{"compound": "Zr8O2N3", "space_group": "C2/m", "method": "r2SCAN", "G [GPa]": 109, "Young's modulus (Y) [GPa]": 274}
{"compound": "SrIn2P2", "space_group": "P63/mmc", "method": "r²SCANh", "magnetization M [μB/atom]": 0.00}
{"compound": "cubic RuTeSe", "space_group": "P2_13", "method": "r²SCAN+rVV10", "G [GPa]": 93, "Young's modulus (Y) [GPa]": 227}
{"compound": "hexagonal TaAl5", "space_group": "P6_322", "method": "rev-vdW-DF2", "magnetization M [μB/atom]": 0.00}
{"compound": "hexagonal ErZnIn", "space_group": "P6_3/mmc", "method": "r2SCAN", "formation energy per atom [eV per atom]": -0.52}
{"compound": "orthorhombic aluminum oxyfluoride", "space_group": "Pnma", "method": "r²SCAN+rVV10", "magnetization M [μB/atom]": 0.00}
{"compound": "orthorhombic Sc3BO6", "space_group": "Cmc2_1", "system": "(111) surface plane", "method": "r2SCAN", "γ_surf [J/m2]": 1.20}
{"compound": "LaCrO3", "space_group": "Pnma", "measured": "formation enthalpy -1536 kJ/mol (298.15 K, from solid-state cell emf measured at 875-1175 K)", "method": "r2SCAN", "formation energy per atom [eV per atom]": -3.19}
{"compound": "BaPtGaSn2", "space_group": "I4mm", "method": "r2SCAN", "formation energy per atom [eV per atom]": -0.74}
{"compound": "orthorhombic Y2HfS5", "space_group": "Pnma", "method": "Boltzmann equation in r²SCAN+rVV10", "wave-like tunneling fraction of the lattice thermal conductivity at 300 K from the Boltzmann transport equation with r2SCAN [%]": 7.59, "κph anisotropy ratio (max/min, 300 K, r2SCAN-BTE)": 1.40, "lowest principal lattice thermal conductivity at 300 K from the phonon Boltzmann equation with r2SCAN force constants [W/mK]": 3.04, "r2SCAN Boltzmann-equation mean phonon linewidth relative to frequency at 300 K [%]": 1.55, "average κ_lat (r2SCAN+vdW, 300 K) [W/mK]": 3.7}
{"compound": "NaHgBr3", "space_group": "Pnma", "method": "HSE06", "theoretical direct band gap [eV]": 3.27}
{"compound": "orthorhombic AgZnInSe3", "space_group": "C222_1", "system": "(100) surface plane", "method": "r2SCAN", "γ_surf [J/m2]": 0.43}
{"compound": "rhombohedral Sc6MoO12", "space_group": "R-3", "method": "r2SCAN", "Debye sound velocity [km s⁻¹]": 4.76, "maximum speed of sound in any direction [km s⁻¹]": 8.75, "lowest elastic wave velocity along any direction [km s⁻¹]": 3.46, "acoustic impedance Z (polycrystal) [MRayl]": 35.1, "amorphous limit of the lattice thermal conductivity at 300 K from the Cahill model [W/mK]": 1.39}
{"compound": "hexagonal ZrPtGa", "space_group": "P-62c", "method": "r2SCAN", "formation energy per atom [eV per atom]": -1.08}
{"compound": "La3Ta2N6", "space_group": "I4/mmm", "method": "r2SCAN", "electron-phonon resistivity at 300 K [μΩ·cm]": 51.1}
{"compound": "C49 titanium digermanide", "method": "r²SCAN, with independent particles", "imaginary refractive index k of the film at 193 nm": 3.01, "film RI at 193 nm": 1.32, "film thickness required to reach an optical density of 3 at 193 nm [nm]": 36}
{"compound": "orthorhombic La3AsS2", "space_group": "Immm", "method": "phonons alone in PBEsol, at 300 K", "electron MFP at 300 K [nm]": 9.6}
{"compound": "cubic La2Pd2O7", "space_group": "Fd-3m", "method": "r²SCAN+rVV10", "formation energy per atom [eV per atom]": -2.07}
{"compound": "orthorhombic Sc2SiTe", "space_group": "Cmcm", "method": "r2SCAN", "mass density [g/cc]": 4.61, "energy relative to the most stable decomposition products [meV atom⁻¹]": 27, "energy of cohesion [eV per atom]": 4.84, "total DOS at the Fermi energy [per eV per atom]": 0.46}
{"compound": "ZnNb3Se6", "space_group": "P6322", "system": "(0001) surface", "method": "r2SCAN", "γ_surf [J/m2]": 0.37}
{"compound": "FeSi-type ruthenium monosilicide", "space_group": "P2_13", "method": "MPB, on r²SCAN with the gap of HSE06", "remark": "the shortest wavelength that was tried", "shortest anomalous-dispersion wavelength λ_min of a waveguide [nm]": 1850}
{"compound": "O3-NaScO2", "space_group": "R-3m", "method": "r2SCAN", "remark": "without LO-TO splitting", "highest optical phonon frequency at Γ [1/cm]": 542}
{"compound": "In4SnS8", "space_group": "R3m", "method": "HSEsol", "static εr": 12.3}
{"compound": "tetragonal Li2HgBi", "space_group": "I4/mmm", "method": "r²SCAN+rVV10", "mass density [g/cc]": 8.63, "energy relative to the most stable decomposition products [meV atom⁻¹]": 1, "energy of cohesion [eV per atom]": 2.05, "total DOS at the Fermi energy [per eV per atom]": 0.16}